Computed values

* Na2Te (sodium telluride) in Pnma, (010) facet, 9.6 Å thick film: PBE0@PBE ionisation energy 5.12 eV
* Ag-Cu-Sn compound Ag2CuSn in P21/m, (010) facet, 9.1 Å thick film: RPBE work function 4.16 eV
* Li2TiF6 (lithium titanium fluoride) in P42/mnm, Fe atom occupying a Ti lattice site (Fe_Ti), 1 out of 4: HSE06 hybrid DFT computed energy of the lowest unoccupied state relative to the highest occupied state 2.158 eV, total magnetic moment per cell 4 μ_B, largest local spin magnetic moment μ_spin 3.288 μ_B
* Li2AgP (lithium silver phosphide) in P63/mmc: PW91 formation energy per atom -0.52 eV atom⁻¹
* S3 Sb4 Se1 Te2 in Pm: PBE+D3(BJ) V/N 26.7 A^3/atom
* Ge1 Pb1 Si4 in P3m1, neutral vacancy on the Si sublattice (V_Si) (site 1 of 4), 24 atoms/cell: r2SCAN meta-GGA near-Fermi-level density of states (DOS, window half-width ≈ 0.4 eV) 0.232 states/eV per atom
* Bi2 Sb2 Se3 Te3 in Cm, two-dimensional crystal, thickness 1 layer: PBE+D3(BJ) average nearest-neighbor distance 2.912 Å, thickness between the outermost atoms 7.394 Å, lattice constant a 4.175 Å, unit-cell edge length b 7.232 Å
* Ni-Cu-Al compound NiCuAl3 in P3m1, (11-20) facet, 4.1 Å thick film: DFT (PBE) near-Fermi-level density of states (DOS, window half-width ≈ 0.2 eV) 0.480 states/eV per atom
* O7 Sc2 Si1 Ti1 in Cm: rigid-ion Morse (force field) softest optical mode frequency at q = 0 (negative if unstable) 31.42 1/cm
* C2 Pb3 Si1, neutral Si antisite on the Pb site (Si_Pb) (next to 1 Si) in a sheet, 24 atoms/cell: DFT (PBE) (remark: doubtful) work function 4.55 eV
* YIn2Cu3O6 (yttrium indium copper oxide) in C2/m, (010) facet, 15.2 Å thick film: DFT (PBEsol) ionisation energy 4.60 eV
* Co-Ti compound CoTi in Pm-3m, (110) facet, 8.3 Å thick film: DFT-LDA (remark: doubtful) work function 4.22 eV
* B2 RhAl in Pm-3m, (110) surface, 12.7 Å film: DFT (PBEsol) near-Fermi-level density of states (DOS, window half-width ≈ 0.2 eV) 0.329 states/eV per atom
* ZnTe (zinc telluride): DFT (PBE) V/N 29.5 A^3/atom [lab value: volume = 28.22 Å³/atom (diffraction)]
* Cd3 S1 Se2 in P-3m1: RPBE (remark: doubtful) near-Fermi-level density of states (DOS, window half-width ≈ 0.2 eV) 0.091 states/eV per atom
* Nb5Te2S2 in C2/m: DFT (PBEsol) mean interatomic distance between tellurium and its 6 nearest neighbouring atoms 2.852 Å
* AlB4Sb5 in Cm, Se substituting for Sb (site 2 of 5), 1 in 15: DFT (PBE) lattice constant a 6.628 Å, unit-cell edge length b 3.824 Å, unit cell dimension c 16.14 Å, mean distance between the dopant and its 4 nearest neighbours 2.276 Å, volume change per atom -0.863 %
* TlInS2-III, (11-20) facet, 5.7 Å thick film: DFT-LDA electron affinity χ 3.98 eV
* rock-salt CdS in Fm-3m, (110) facet, 17.2 Å thick film: DFT (PBEsol) work function 5.04 eV [lab value: CdS (P63mc): work function = 5.01 eV]
* ordered Mg0.5Zn0.5O, film with its surfaces parallel to the (110) planes, roughly 8 Å in thickness, a {100} face of the cubic parent, outermost zinc substituted with tin: DFT (PBEsol) average nearest-neighbor distance 2.104 Å, thickness between the outermost atoms 8.282 Å, nearest-neighbor distance between a substituted site and the rest of the film 2.289 Å
* In3Se2S in Cm, sheet, 2 layers: PBE+D3(BJ) average nearest-neighbor distance 2.599 Å, thickness between the outermost atoms 13.69 Å, average interlayer spacing 8.259 Å
* CaMgF4 (calcium magnesium fluoride) in I41md: revPBE (remark: doubtful: it includes the strain energy of another functional's geometry) MgF2–CaF2 mixing energy (P42/mnm endmembers as reference) 31.23 meV/atom
* Rh-Cu-Al compound RhCuAl4 in I422, (100) facet, 12.0 Å thick film: DFT (PBEsol) near-Fermi-level density of states (DOS, window half-width ≈ 0.2 eV) 0.433 states/eV per atom
* AlTaO4 (aluminum tantalum oxide) in C2/c, (010) facet, 15.0 Å thick film: HSE06@PBE computed band-gap energy 5.04 eV